Calculated properties

At the PBE+D3 level, rhombohedral Al₂CS [R3m, #160] (ε_biax = -3.6% in the (0001) plane) shows a computed smallest direct gap of 1.661 eV.

At the r²SCAN level, orthorhombic Al₂SiO₅ [Cmcm, #63] shows a density of 3.657 g/cm³, a mean distance to the nearest neighbour of 1.774 Å, a lattice constant a of 3.528 Å, a lattice constant b of 9.180 Å, a lattice constant c of 9.086 Å and a shortest distance from Al to another atom of 1.807 Å. Experimentally, Al2SiO5 (andalusite, Pnnm) has a density of 3.2 g/cm³.

According to MACE-MPA-0 (machine-learned potential), tetragonal K₂CoNiF₆ [P4/mmm, #123] (ε_biax = +1% in the (001) plane) has an energy relative to the unstrained cell of 1.000 meV/atom and a mean in-plane stress, positive in tension of 1.128 GPa.

According to AM05, CsLiCrO4 [F-43m] has an electron effective mass of 3.11 electron masses.

According to PET-MAD-S 1.6 (machine-learned potential), orthorhombic Ge₃Hf₃N₈ [Imm2, #44] has a volume of 11.8 Å³ per atom.

According to GGA-PBEsol, monoclinic HfTa₂NbC₄ [Cm, #8] (ε_biax = -0.75% in the (001) plane) has a density of states within about 0.2 eV of the Fermi level of 0.299 states/eV per atom, an energy relative to the unstrained cell of 2.871 meV/atom and a mean in-plane stress, positive in tension of -5.435 GPa.

According to SCAN, GeSi3C3Sn [C2] (+4.5% biaxial strain in the (001) plane) has a volume of 14.7 Å³ per atom.

At the HSE06@PBE level, WMoS4 [P-6m2] (+2.4% uniaxial strain along [0001]) shows a computed band gap of 1.43 eV. As measured, unstrained WMoS4 (alloy, P63/mmc) has a band gap of 1.4 eV (photoluminescence at ambient conditions).

According to GGA-PBE, Sc3NiSi3 [C2/m] has a formation energy of -0.86 eV per atom.

At the GGA-PBE level, Nb3Sn [Pm-3m] shows a density of states within about 0.2 eV of the Fermi level of 1.035 states/eV per atom.

According to HSE, cubic Cs₂MoCdF₆ [Fm3̄m, #225] has a magnetic moment of 0.22 μB per atom.

At the MACE-MPA-0 (machine-learned potential) level, monoclinic YGaAl₂N₄ [Pm, #6] shows a volume of 12.7 Å³ per atom.

According to GGA-PBEsol, a two-dimensional (2D) nanosheet of BiSbTe₃ has an electron affinity of 4.39 eV.

According to GGA-PBE, W3Ge2Si4 [Cm] (+1.5% biaxial strain in the (001) plane) has a computed band gap of 0.00 eV.

At the GGA-PBEsol level, monoclinic ordered Sn₀.₂₅Ge₀.₆₂₅Si₀.₁₂₅ [Pm, #6] shows a shortest distance from Ge to its first shell of neighbours of 2.435 Å and a longest distance from Ge to its first shell of neighbours of 2.625 Å.

According to r²SCAN, Cu8SbAs3 [Amm2] (+1% biaxial strain in the (010) plane, other dimensions held) has a density of states within about 0.4 eV of the Fermi level of 0.310 states/eV per atom, an energy relative to the unstrained cell of 2.109 meV/atom and a mean in-plane stress, positive in tension of 2.526 GPa.

According to PBEsol+D3(BJ), LiGaC [P63/mmc] has a mean electronic relative permittivity of 11.32 and a long-wavelength refractive index (mean over directions) of 3.365.

At the WC level, rock-salt yttrium monoarsenide [Fm3̄m, #225] shows a density of states within about 0.2 eV of the Fermi level of 0.116 states/eV per atom.

According to r²SCAN, a two-dimensional (2D) nanosheet of AgNbCl₆ (with the lattice vectors of NaNbCl₆) has an ionization energy of 7.16 eV.

At the SevenNet-l3i5 (machine-learned potential) level, trigonal Ce₂YLuO₆ [P3m1, #156] shows a formation energy of -3.39 eV per atom.

According to mBJ, tetragonal Na₃TaO₈ [I4̄2m, #121] has a computed band gap of 5.65 eV.

At the PBE+D3(BJ) level, trigonal Sn₃ZrSe₈ [P3̄m1, #164] (with the lattice vectors of Sn₃GeSe₈) shows a computed band gap of 0.17 eV.

At the GGA-PBE level, CuAu-I ordered In₀.₅Ga₀.₅As [P4̄m2, #115] (remark: doubtful) shows a shear modulus (Hill average) of 28.91 GPa, a Young's modulus (Hill average) of 73.53 GPa, an elastic constant C11 of 93.58 GPa, an elastic constant C12 of 27.03 GPa, an elastic constant C13 of 39.53 GPa and an elastic constant C33 of 83.58 GPa.

According to r²SCAN, orthorhombic NaPtFeO₃ [Fddd, #70] has a magnetic moment of 0.00 μB per atom.

According to WC, tetragonal Cd₃S₂Te [I4̄m2, #119] has a formation energy of -0.51 eV per atom.

At the MACE-MPA-0+D3(BJ) (machine-learned potential) level, Cd5Zn3Se8 [Cm] shows a lowest optical phonon at the zone centre (negative if imaginary) of 24.74 cm⁻¹.

At the GGA-PBE level, orthorhombic Mn₂Ir₅GeP₂ [Pbam, #55] shows a volume of 14.6 Å³ per atom.

At the GGA-PBEsol level, Ag3Cu3Sn2 [Pmm2] (-2% biaxial strain in the (001) plane) shows a lattice constant a of 4.396 Å, a lattice constant b of 5.688 Å, a lattice constant c of 5.118 Å, a density of 9.755 g/cm³, a mean distance to the nearest neighbour of 2.715 Å and a shortest distance from Ag to its first shell of neighbours of 2.715 Å.

According to GGA-PBEsol, rhombohedral ZnPtF₆ [R3̄, #148] (ε_[112̄0] = +0.5%, uniaxial) has a lattice constant a of 4.996 Å, a lattice constant c of 13.70 Å, a density of 6.285 g/cm³, a mean distance to the nearest neighbour of 1.952 Å, a shortest distance from Zn to its first shell of neighbours of 2.021 Å and a longest distance from Zn to its first shell of neighbours of 2.022 Å. In experiments on unstrained ZnPtF6 (LiSbF6 type, R-3), the density is 6.31 g/cm³ (powder). In experiments on unstrained ZnPtF6 (R-3), a = 4.98, c = 13.82 Å (diffraction).

At the GGA-PBE level, a two-dimensional (2D) nanosheet of YCI (uniaxial strain εxx = +3%, x ∥ shortest lattice vector) shows a lattice constant a of 4.028 Å, a lattice constant b of 7.296 Å, a mean distance to the nearest neighbour of 2.263 Å, a height between the outermost atoms of 6.893 Å, a shortest distance from C to its first shell of neighbours of 1.325 Å and a longest distance from C to its first shell of neighbours of 1.325 Å.

At the r²SCAN level, rhombohedral Ag₂Cu₃NiSn₂ [R3m, #160] (external pressure of 4.5 GPa) shows a density of states within about 0.2 eV of the Fermi level of 0.300 states/eV per atom.

According to GGA-PBEsol, tetragonal Ag₂La₂Si₃O₁₀ [I4/mmm, #139] has a computed smallest direct gap of 1.422 eV.